Task: estimate the r2SCAN+U result for NiCeLi2O4 [I-4m2].
Answer: largest sphere-integrated spin magnetisation 1.65 Bohr magnetons

Q: What does DFT (r2SCAN) give for TaTiY2Si2 [P-4m2]?
A: The largest sphere-integrated spin magnetisation is 0.16 Bohr magnetons.

Task: estimate the r2SCAN+rVV10 result for CoLa7Br12 [R-3].
Answer: largest sphere-integrated spin magnetisation 0.91 Bohr magnetons

Task: estimate the DFT (r2SCAN) result for CuNiCoGe [F-43m].
Answer: largest sphere-integrated spin magnetisation 1.41 Bohr magnetons

Q: What does r2SCAN+U give for CrGdTeO6 [P-31c]?
A: The largest sphere-integrated spin magnetisation is 6.88 Bohr magnetons and the energy of the most stable non-altermagnetic spin configuration with respect to the most stable altermagnetic one is -2.8 meV per magnetic atom.

Q: What does DFT (r2SCAN) give for Au8Mn2Mg [C2/m]?
A: The largest sphere-integrated spin magnetisation is 4.26 Bohr magnetons.

Task: estimate the r2SCAN+U result for NpK4O5 [P-1].
Answer: largest sphere-integrated spin magnetisation 1.04 Bohr magnetons

Task: estimate the DFT (r2SCAN) result for Mn2CaP2 [P-3m1].
Answer: largest sphere-integrated spin magnetisation 3.84 Bohr magnetons
Experimentally, it has an ordered moment of 4.2 μB (for Mn, give or take 0.5, at a low temperature, by neutron diffraction, on a single crystal).

Q: What does DFT (r2SCAN) give for PtRh6Fe2 [C2/m]?
A: The largest sphere-integrated spin magnetisation is 3.35 Bohr magnetons.

Q: What does r2SCAN+U+rVV10 give for FeN4H10S2O8 [P-1]?
A: The largest sphere-integrated spin magnetisation is 3.49 Bohr magnetons.

Task: estimate the DFT (r2SCAN) result for LaCoSb2 [P4/nmm].
Answer: largest sphere-integrated spin magnetisation 1.46 Bohr magnetons

Task: estimate the DFT (r2SCAN) result for PtFe2W [P4/mmm].
Answer: largest sphere-integrated spin magnetisation 2.47 Bohr magnetons and energy of the most stable non-altermagnetic spin configuration with respect to the most stable altermagnetic one -63 meV per magnetic atom